With HSEsol, we obtain for Be8Si8Sb15P (space group C2) a net spin moment of 0.0 μB per atom.
Calculations on BaGdO2(10-14) surface (space group R-3m, No. 166) with r²SCAN+rVV10 yield a specific surface energy of 0.8 J/m^2.
Calculations on Sc5As2S (space group Pnma) with r2SCAN yield a calculated density of 4.46 g/cc, an energy relative to competing phases of 8 meV per atom, a cohesive energy Ec of 4.96 eV/atom and a D(EF) of 0.62 per eV per atom.
Calculations on La2ReO5 (space group I4/m, No. 87) with r2SCAN yield a high-frequency dielectric constant ε∞ (r2SCAN) of 4.94.
As measured, TiS3 (P21/m) has a volume of 18.12 Å³/atom (293 K, diffraction). With r²SCAN+D4, we obtain for TiS3 (space group P21/m, No. 11) a volume of 19 Å3/atom.
Calculations on the (10-10) surface of La5Si3 (space group P63/mcm) with r2SCAN yield a specific surface energy of 0.9 J/m^2.
With r2SCAN, we obtain for InAsF6 (space group R-3, No. 148) a volume of 15 Å3/atom.
Calculations on ScSbSe3 (space group Pnma, No. 62) with HSE06 yield a calculated bandgap of 1.6 eV.